## Sr2ZrPt3Sb4 (P-4m2), -1.2% biaxial strain in the (001) plane
CHGNet 0.3.0 (machine-learned potential) results
remark: doubtful: it relaxed to a cell whose proportions differ from the given one's by over 8%
volume: 24.2 Å³/atom

## RuCo3Si8 (Cmmm), external pressure of 8 GPa
PET-OMat-S (machine-learned potential) results
volume: 12.9 Å³/atom

## W3Te4 (P63/m)
PBEsol results
volume: 23.2 Å³/atom

## Ag3NO3Se (R3c), under uniaxial strain of +1% in the [1-100] direction
PET-MAD-S 1.6 (machine-learned potential) results
volume: 14.9 Å³/atom

## ZnBe4SeTe4 (Imm2)
r²SCAN results
volume: 22.7 Å³/atom

## SnZnSSe (P3m1), +3% biaxial strain parallel to (0001)
rev-vdW-DF2 results
volume: 26.9 Å³/atom

## Cs4IrS4 (C2/m), under uniaxial strain of +3% in the [100] direction
r²SCAN results
remark: not the ground state
volume: 35.9 Å³/atom

## Fe2Co4AlZn (P4/nmm)
PBEsol results
volume: 11.0 Å³/atom

## PtCoAl (Pnma)
PBEsol results
volume: 13.0 Å³/atom

## AgCuZnSnSe4 (P1)
r²SCAN results
volume: 24.7 Å³/atom

## BaBi2 (Cmcm)
PBEsol results
volume: 35.3 Å³/atom

## LiLu2NbO6 (P21/c)
PBEsol results
volume: 11.4 Å³/atom

## C10H9BrClNO2 (P21), at 2 GPa
PET-OMAD-S+D3(BJ) (machine-learned potential) results
volume: 9.2 Å³/atom
lab value: C10H9BrClNO2 (P21) at ambient pressure: volume = 10.69 Å³/atom (110 K, diffraction)

## MnPd2Ag (P4/mmm), external pressure of 16 GPa
HSEsol results
volume: 14.0 Å³/atom

## Zr4CdC3 (P63/mmc)
r²SCAN results
volume: 15.8 Å³/atom

## In2Ga2SSe3 (Pm), -3.6% biaxial strain parallel to (001)
PET-OMAD-S+D3(BJ) (machine-learned potential) results
volume: 23.0 Å³/atom

## orthorhombic BaSi2, +3.6% biaxial strain parallel to (100)
MACE-MPA-0+D3(BJ) (machine-learned potential) results
volume: 29.2 Å³/atom
lab value: unstrained BaSi2 (Pnma): volume = 29.03 Å³/atom (diffraction)

## AlSbSe (P21/m)
rev-vdW-DF2 results
volume: 29.2 Å³/atom

## Zr3Co2Cu (P4/mmm)
r²SCAN results
volume: 16.3 Å³/atom

## AlGa3Te6 (R-3)
PBEsol results
volume: 26.6 Å³/atom

## Co4Ni3Cu (P2/m)
MACE-MPA-0 (machine-learned potential) results
volume: 11.1 Å³/atom

## Nb3Co4Ge2Si2 (Immm)
HSE06 results
volume: 13.1 Å³/atom

## Cd3MnTe4 (R3m), ferromagnetically ordered
r²SCAN results
volume: 34.5 Å³/atom

## Mg7Sn (Fm-3m), +2% biaxial strain in the (001) plane
SOGGA11 results
volume: 24.8 Å³/atom

## MgTi3Ru4 (R-3m)
r²SCAN results
volume: 14.4 Å³/atom

## Sn4GeSi3 (P3m1)
PBEsol results
volume: 27.0 Å³/atom

## Y4Zn3In (R-3m), -2% biaxial strain parallel to (11-20)
PBEsol results
volume: 22.1 Å³/atom

## Sn4Se3Te (Cmmm)
PBEsol results
volume: 27.5 Å³/atom

## PdAl6 (P4/mmm)
LDA+SOC results
volume: 16.4 Å³/atom

## MnCoN2 (I-42d)
r²SCAN results
volume: 9.4 Å³/atom

## ZrHfMoN3 (I4mm)
PBEsol results
volume: 11.1 Å³/atom

## V2FeCo3 (C2), +4.5% biaxial strain in the (001) plane
PBEsol results
volume: 11.6 Å³/atom